Simulation summary

In2GaAsSb2 in P3m1
functional: r2SCAN
remark: doubtful: the k-mesh, or the interpolation on it, may be too coarse
arithmetic mean of the Voigt and Reuss shear moduli: 18.83 GPa
Young's modulus E in the Hill approximation: 50.22 GPa
elastic modulus C11: 73.81 GPa
elastic modulus C12: 48.57 GPa
ν (Hill average): 0.333
calculated Vickers hardness (empirical relation): 2.844 GPa

fluorite-type stannic oxide
functional: PET-OMat-S (machine-learned potential)
arithmetic mean of the Voigt and Reuss shear moduli: 44.00 GPa
Young's modulus E in the Hill approximation: 121.8 GPa
elastic modulus C11: 433.6 GPa
elastic modulus C12: 45.90 GPa
elastic modulus C44: 4.67 GPa
ν (Hill average): 0.384
lab value: SnO2 (P42/mnm): shear modulus = 101.7 GPa, Young's modulus = 263 GPa (298 K), Poisson's ratio = 0.29 (single crystal, Voigt-Reuss-Hill average of ultrasonic elastic constants)

face-centered cubic ruthenium metal
functional: CHGNet 0.3.0 (machine-learned potential)
arithmetic mean of the Voigt and Reuss shear moduli: 43.85 GPa
Young's modulus E in the Hill approximation: 125.1 GPa
elastic modulus C11: 303.6 GPa
elastic modulus C12: 273.9 GPa
elastic modulus C44: 86.94 GPa
ν (Hill average): 0.426
lab value: Ru (P63/mmc): shear modulus = 172 GPa, Young's modulus = 414 GPa (annealed); Ru (hcp, P63/mmc): Poisson's ratio = 0.25

Hf2VRh in P4/mmm
functional: MACE-MPA-0 (machine-learned potential)
arithmetic mean of the Voigt and Reuss shear moduli: 62.81 GPa
Young's modulus E in the Hill approximation: 164.9 GPa
elastic modulus C11: 240.6 GPa
elastic modulus C12: 101.5 GPa
elastic modulus C13: 95.33 GPa
elastic modulus C33: 258.5 GPa

KSr2AsCl2 in P-6m2
functional: revPBE
arithmetic mean of the Voigt and Reuss shear moduli: 9.98 GPa
Young's modulus E in the Hill approximation: 26.12 GPa
elastic modulus C11: 43.79 GPa
elastic modulus C12: 20.44 GPa
elastic modulus C13: 6.94 GPa

MgZn6O7 in R3m
functional: rigid-ion Morse (force field)
arithmetic mean of the Voigt and Reuss shear moduli: 36.73 GPa
Young's modulus E in the Hill approximation: 101.7 GPa
elastic modulus C11: 219.0 GPa
elastic modulus C12: 119.6 GPa
elastic modulus C13: 101.8 GPa
elastic modulus C33: 236.4 GPa

Rh in Fm-3m
functional: PET-OMAD-S (machine-learned potential)
arithmetic mean of the Voigt and Reuss shear moduli: 177.8 GPa
Young's modulus E in the Hill approximation: 438.9 GPa
elastic modulus C11: 472.7 GPa
elastic modulus C12: 176.0 GPa
elastic modulus C44: 200.7 GPa
ν (Hill average): 0.234
lab value: shear modulus = 147 GPa (fcc, 298 K, annealed), Young's modulus = 378.93 GPa (polycrystal, 298 K), C11 = 412.6 GPa (single crystal, 300 K), C12 = 194 GPa (fcc, 300 K), C44 = 184 GPa (single crystal), Poisson's ratio = 0.258

SrCaNCl in R3m
functional: PBEsol
arithmetic mean of the Voigt and Reuss shear moduli: 36.78 GPa
Young's modulus E in the Hill approximation: 91.08 GPa
elastic modulus C11: 116.7 GPa
elastic modulus C12: 34.77 GPa
elastic modulus C13: 28.97 GPa

TiGe in Fm-3m
functional: PET-MAD-S 1.6 (machine-learned potential)
arithmetic mean of the Voigt and Reuss shear moduli: 43.63 GPa
Young's modulus E in the Hill approximation: 115.4 GPa
elastic modulus C11: 284.1 GPa
elastic modulus C12: 20.83 GPa
elastic modulus C44: 16.17 GPa
ν (Hill average): 0.323

Ir3NiSi4 in Pm
functional: SevenNet-0 (machine-learned potential)
arithmetic mean of the Voigt and Reuss shear moduli: 43.40 GPa
Young's modulus E in the Hill approximation: 120.0 GPa

Bi5Sb3 in R3m
functional: LDA
arithmetic mean of the Voigt and Reuss shear moduli: 22.43 GPa
Young's modulus E in the Hill approximation: 57.68 GPa
elastic modulus C11: 89.65 GPa
elastic modulus C12: 33.43 GPa
elastic modulus C13: 29.91 GPa
elastic modulus C33: 53.09 GPa

ordered InAs0.25Sb0.75 in P-4m2
functional: r2SCAN
arithmetic mean of the Voigt and Reuss shear moduli: 23.40 GPa
Young's modulus E in the Hill approximation: 60.86 GPa
elastic modulus C11: 89.20 GPa
elastic modulus C12: 28.00 GPa
elastic modulus C13: 39.28 GPa
elastic modulus C33: 66.85 GPa

hexagonal WO3 in P6/mmm
functional: PBE
arithmetic mean of the Voigt and Reuss shear moduli: 115.8 GPa
Young's modulus E in the Hill approximation: 285.6 GPa
elastic modulus C11: 378.4 GPa
elastic modulus C12: 86.22 GPa
elastic modulus C13: 30.00 GPa

In3BN4 in Cmc21
functional: PET-OMat-S+D3(BJ) (machine-learned potential)
arithmetic mean of the Voigt and Reuss shear moduli: 71.25 GPa
Young's modulus E in the Hill approximation: 184.4 GPa
ν (Hill average): 0.294
vL (polycrystal): 5.965 km/s
shear sound speed (polycrystalline): 3.219 km/s
θD from the mean sound velocity: 462.0 K

BaNdV2O5 in P4/mmm
functional: PET-OMat-S (machine-learned potential)
arithmetic mean of the Voigt and Reuss shear moduli: 63.05 GPa
Young's modulus E in the Hill approximation: 162.8 GPa
elastic modulus C11: 233.5 GPa
elastic modulus C12: 143.1 GPa
elastic modulus C13: 70.89 GPa
elastic modulus C33: 171.5 GPa

HgSb4 in P21/c
functional: PBE
arithmetic mean of the Voigt and Reuss shear moduli: 8.71 GPa
Young's modulus E in the Hill approximation: 22.64 GPa
ν (Hill average): 0.299
vL (polycrystal): 2.143 km/s
shear sound speed (polycrystalline): 1.147 km/s

Li2SbPO6 in R-3
functional: PET-MAD-S 1.6 (machine-learned potential)
arithmetic mean of the Voigt and Reuss shear moduli: 130.8 GPa
Young's modulus E in the Hill approximation: 319.2 GPa
elastic modulus C11: 366.0 GPa
elastic modulus C12: 61.02 GPa
elastic modulus C13: 136.6 GPa
elastic modulus C33: 312.1 GPa

BaLaSi4 in P2/m
functional: PET-OMAD-S (machine-learned potential)
arithmetic mean of the Voigt and Reuss shear moduli: 22.22 GPa
Young's modulus E in the Hill approximation: 60.06 GPa
ν (Hill average): 0.352
vL (polycrystal): 4.498 km/s
shear sound speed (polycrystalline): 2.152 km/s
θD from the mean sound velocity: 255.5 K

Hf2Si2Ge3C in Fmm2
functional: PET-OMat-S (machine-learned potential)
arithmetic mean of the Voigt and Reuss shear moduli: 26.58 GPa
Young's modulus E in the Hill approximation: 72.11 GPa

anatase TiO2 in I41/amd
functional: LDA
arithmetic mean of the Voigt and Reuss shear moduli: 60.26 GPa
Young's modulus E in the Hill approximation: 164.6 GPa
relative energy vs. the C2/m polymorph: -7.45 meV per atom
lab value: TiO2 (P42/mnm): shear modulus = 111.6 GPa (Hill average of measured elastic constants), Young's modulus = 285.1 GPa (Hill average of measured elastic constants)

Ta4MoC5 in R-3m
functional: PET-OMat-S (machine-learned potential)
arithmetic mean of the Voigt and Reuss shear moduli: 175.2 GPa
Young's modulus E in the Hill approximation: 444.2 GPa
elastic modulus C11: 537.1 GPa
elastic modulus C12: 190.7 GPa
elastic modulus C13: 228.5 GPa
elastic modulus C33: 496.5 GPa

Cs2SeBr3I3 in R3m
functional: SevenNet-l3i5 (machine-learned potential)
arithmetic mean of the Voigt and Reuss shear moduli: 2.55 GPa
Young's modulus E in the Hill approximation: 6.76 GPa
elastic modulus C11: 10.01 GPa
elastic modulus C12: 4.91 GPa
elastic modulus C13: 4.57 GPa
elastic modulus C33: 10.80 GPa

Pt4Bi7Sb in R3
functional: PET-MAD-S 1.6 (machine-learned potential)
arithmetic mean of the Voigt and Reuss shear moduli: 35.30 GPa
Young's modulus E in the Hill approximation: 93.84 GPa
elastic modulus C11: 136.4 GPa
elastic modulus C12: 67.88 GPa
elastic modulus C13: 69.36 GPa
elastic modulus C33: 137.8 GPa

YAgO2 in P-6m2, initial symmetry P-6m2
functional: MACE-MPA-0 (machine-learned potential)
arithmetic mean of the Voigt and Reuss shear moduli: 18.90 GPa
Young's modulus E in the Hill approximation: 53.55 GPa
elastic modulus C11: 110.9 GPa
elastic modulus C12: 96.85 GPa
elastic modulus C13: 89.50 GPa
elastic modulus C33: 231.3 GPa

Sc3InAl2N6 in Cm
functional: PBEsol
arithmetic mean of the Voigt and Reuss shear moduli: 141.6 GPa
Young's modulus E in the Hill approximation: 348.6 GPa
ν (Hill average): 0.232
vL (polycrystal): 8.888 km/s
shear sound speed (polycrystalline): 5.254 km/s

BaPd2Bi2 in P4/mmm
functional: PET-OMat-S (machine-learned potential)
arithmetic mean of the Voigt and Reuss shear moduli: 15.62 GPa
Young's modulus E in the Hill approximation: 42.29 GPa
elastic modulus C11: 81.61 GPa
elastic modulus C12: 21.82 GPa
elastic modulus C13: 43.01 GPa
elastic modulus C33: 54.81 GPa

Li2CS3 in P63/mcm
functional: MACE-MPA-0 (machine-learned potential)
arithmetic mean of the Voigt and Reuss shear moduli: 21.66 GPa
Young's modulus E in the Hill approximation: 55.10 GPa
elastic modulus C11: 86.04 GPa
elastic modulus C12: 39.39 GPa
elastic modulus C13: 15.49 GPa
elastic modulus C33: 62.08 GPa

ordered Cd0.2Zn0.8S in R3m
functional: PET-OMat-S (machine-learned potential)
arithmetic mean of the Voigt and Reuss shear moduli: 29.11 GPa
Young's modulus E in the Hill approximation: 75.96 GPa
ν (Hill average): 0.305
vL (polycrystal): 4.992 km/s
shear sound speed (polycrystalline): 2.645 km/s
θD from the mean sound velocity: 317.4 K

ordered Sn0.25Ge0.75Se0.5Te0.5 in C2/m
functional: MACE-MPA-0 (machine-learned potential)
arithmetic mean of the Voigt and Reuss shear moduli: 25.90 GPa
Young's modulus E in the Hill approximation: 66.14 GPa

GeSi3C3Sn in Pm
functional: PET-OMat-S (machine-learned potential)
arithmetic mean of the Voigt and Reuss shear moduli: 84.79 GPa
Young's modulus E in the Hill approximation: 209.5 GPa

ZrCrN2 in P4/mmm
functional: MACE-MPA-0 (machine-learned potential)
arithmetic mean of the Voigt and Reuss shear moduli: 100.8 GPa
Young's modulus E in the Hill approximation: 261.9 GPa
elastic modulus C11: 372.0 GPa
elastic modulus C12: 170.6 GPa
elastic modulus C13: 115.1 GPa
elastic modulus C33: 413.4 GPa

selenium in P3121
functional: LDA
arithmetic mean of the Voigt and Reuss shear moduli: 31.76 GPa
Young's modulus E in the Hill approximation: 79.73 GPa
elastic modulus C11: 77.10 GPa
elastic modulus C12: 21.96 GPa
elastic modulus C13: 50.76 GPa
lab value: shear modulus = 6.46 GPa (gray), Young's modulus = 24 GPa, C11 = 18.7 GPa (hexagonal, single crystal, 300 K), C12 = 7.1 GPa (hexagonal, single crystal, 300 K), C13 = 26.2 GPa (hexagonal, single crystal, 300 K)